{"compound": "Ti4CuGaN2 (titanium copper gallium nitride)", "space_group": "P-6m2", "method": "PBEsol", "atomic volume [Å³/atom]": 12.4}
{"compound": "SrFe2Se4 (strontium iron selenide)", "space_group": "I4/m", "method": "r2SCAN", "atomic volume [Å³/atom]": 24.8}
{"compound": "Na2BeGeCl6", "space_group": "R3", "method": "r2SCAN", "atomic volume [Å³/atom]": 25.0}
{"compound": "Ti4NO", "space_group": "I41md", "method": "r2SCAN", "atomic volume [Å³/atom]": 12.2}
{"compound": "intermetallic MgAg3ZnGa", "space_group": "P21/m", "method": "PET-OMat-S (machine-learned potential)", "atomic volume [Å³/atom]": 17.7}
{"compound": "Zr3Rh2PdAl2In", "space_group": "Amm2", "method": "HSE06", "atomic volume [Å³/atom]": 17.8}
{"compound": "Pt2NiPd5Ge4Si4", "space_group": "I4mm", "method": "PET-OMat-S (machine-learned potential)", "atomic volume [Å³/atom]": 15.1}
{"compound": "Al2SbP", "space_group": "I-42d", "method": "r2SCAN", "atomic volume [Å³/atom]": 25.8}
{"compound": "Ti2Ir2SiGe", "space_group": "P-6m2", "method": "vdW-DF-cx", "atomic volume [Å³/atom]": 14.6}
{"compound": "Hf2CSb", "space_group": "R-3m", "method": "r2SCAN+rVV10", "atomic volume [Å³/atom]": 17.4}
{"compound": "Mg2ZnHgTe4 (magnesium zinc mercury telluride)", "space_group": "Pm", "method": "AM05", "atomic volume [Å³/atom]": 32.4}
{"compound": "ScAl2B3N6", "space_group": "P31m", "method": "PBEsol", "atomic volume [Å³/atom]": 8.8}
{"compound": "NbPdGe (niobium palladium germanide)", "space_group": "Pnma", "method": "r2SCAN+SOC", "atomic volume [Å³/atom]": 15.9}
{"compound": "intermetallic Ti2ZnGa3", "space_group": "P2/m", "method": "HSE12s", "atomic volume [Å³/atom]": 15.3}
{"compound": "SrCa3Zr4O12 (strontium calcium zirconium oxide)", "space_group": "P-42m", "method": "HSE06", "atomic volume [Å³/atom]": 13.3}
{"compound": "intermetallic ZrAuGa", "space_group": "Pnma", "method": "r2SCAN", "atomic volume [Å³/atom]": 18.0}
{"compound": "intermetallic W4Mo3", "space_group": "R3m", "method": "EAM (force field)", "atomic volume [Å³/atom]": 15.9}
{"compound": "Y2Sc2AlN5", "space_group": "C2/m", "method": "r2SCAN+SOC", "atomic volume [Å³/atom]": 12.1}
{"compound": "La2ZrRuAs2O2", "space_group": "P-4m2", "method": "MACE-MPA-0 (machine-learned potential)", "atomic volume [Å³/atom]": 19.1}
{"compound": "intermetallic Mg8RhAu3", "space_group": "C2/m", "method": "PET-MAD-S 1.6 (machine-learned potential)", "atomic volume [Å³/atom]": 18.0}
{"compound": "BaMgAuSiGe", "space_group": "C2221", "method": "PBEsol", "remark": "doubtful: it relaxed to a cell whose proportions differ from the given one's by over 8%", "atomic volume [Å³/atom]": 22.1}
{"compound": "intermetallic VIrGa", "space_group": "P-62m", "method": "PET-OMat-S (machine-learned potential)", "atomic volume [Å³/atom]": 14.3}
{"compound": "TiRuCoGe (titanium ruthenium cobalt germanide)", "space_group": "F-43m", "method": "PBEsol", "atomic volume [Å³/atom]": 12.9}
{"compound": "intermetallic Ca3Mg4Sc", "space_group": "P4/mmm", "method": "PBEsol", "atomic volume [Å³/atom]": 28.1}
{"compound": "K2CdSnS4 (potassium cadmium tin sulfide)", "space_group": "C2", "method": "MACE-MPA-0 (machine-learned potential)", "atomic volume [Å³/atom]": 29.9}
{"compound": "RbCdBiBrCl5", "space_group": "P1", "method": "HSE06", "atomic volume [Å³/atom]": 35.1}
{"compound": "SrWGaO5 (strontium tungsten gallium oxide)", "space_group": "C2/c", "method": "r2SCAN", "atomic volume [Å³/atom]": 13.4}
{"compound": "AgCuAl", "space_group": "P21/m", "method": "vdW-DF-C09", "atomic volume [Å³/atom]": 14.4}
{"compound": "intermetallic HfMo3", "space_group": "Immm", "method": "PET-MAD-S 1.6 (machine-learned potential)", "atomic volume [Å³/atom]": 16.9}
{"compound": "NbSiSb", "space_group": "P4/nmm", "method": "r2SCAN", "atomic volume [Å³/atom]": 18.3}
{"compound": "BaGa2Si2 (barium gallium silicide)", "space_group": "Cmcm", "method": "MACE-MPA-0 (machine-learned potential)", "atomic volume [Å³/atom]": 23.2}
{"compound": "AgAsO3", "space_group": "R-3", "method": "PBEsol", "atomic volume [Å³/atom]": 11.9, "observed": "AgAsO3 (Pca21): volume 13.57 Å³/atom (diffraction)"}